{"compound": "AgGeSeF", "space_group": "P4/nmm", "method": "DFT (PBEsol)", "ΔEf [eV atom⁻¹]": -0.7}
{"compound": "CaCoF₅", "space_group": "C2/m", "method": "SevenNet-0 (machine-learned potential)", "volume [Å³/atom]": 15}
{"compound": "Y3P2Bi", "space_group": "P-3m1", "system": "at 1 GPa", "method": "DFT (r2SCAN)", "volumetric change [%]": -1.242}
{"compound": "Ba₂SiO₂S₂", "space_group": "P2₁/m", "method": "hybrid DFT (HSE06)", "calculated E_gap [eV]": 4.4}
{"compound": "Nb2Sn2S7Se", "space_group": "P3m1", "method": "rev-vdW-DF2", "D(E) averaged from about 0.4 eV below to about 0.4 eV above EF [states/eV per atom]": 0.527}
{"compound": "CaNiO", "space_group": "P42/mmc", "system": "on the lattice of CaNiN", "method": "DFT-LDA", "G_Hill [GPa]": 53.61, "modulus of elasticity (Hill average) [GPa]": 139.2, "C11 [GPa]": 351.8, "C12 [GPa]": 68.07, "C33 [GPa]": 130.1, "C44 [GPa]": 36.16}
{"compound": "nickel(III) fluoride (NiF₃)", "space_group": "Pm3̄m", "method": "DFT (r2SCAN)", "bulk modulus [GPa]": 119}
{"compound": "KBe2BO3F2", "space_group": "R-3c", "experimental value": "KBe2BO3F2 (R32): optical gap = 9.7 eV (7 K, lowest)", "method": "HSE03", "calculated E_gap [eV]": 7.9}
{"compound": "YSc₂InN", "space_group": "P4/mmm", "method": "DFT (r2SCAN)", "D(E) averaged from about 0.2 eV below to about 0.2 eV above EF [states/eV per atom]": 0.474}
{"compound": "Pd₃Zn", "space_group": "Imm2", "method": "DFT (PBEsol)", "ΔEf [eV atom⁻¹]": -0.3}
{"compound": "MnCu5As", "space_group": "P4/mmm", "method": "DFT (r2SCAN)", "D(E) averaged from about 0.2 eV below to about 0.2 eV above EF [states/eV per atom]": 0.433, "spin polarisation of the electronic states near the Fermi level [%]": -15.82, "max. atomic spin moment ms [μB]": 4.069}
{"compound": "C₂H₈Cl₂N₄Te₂Zn", "space_group": "P1̄", "method": "rVV10", "bulk modulus [GPa]": 12}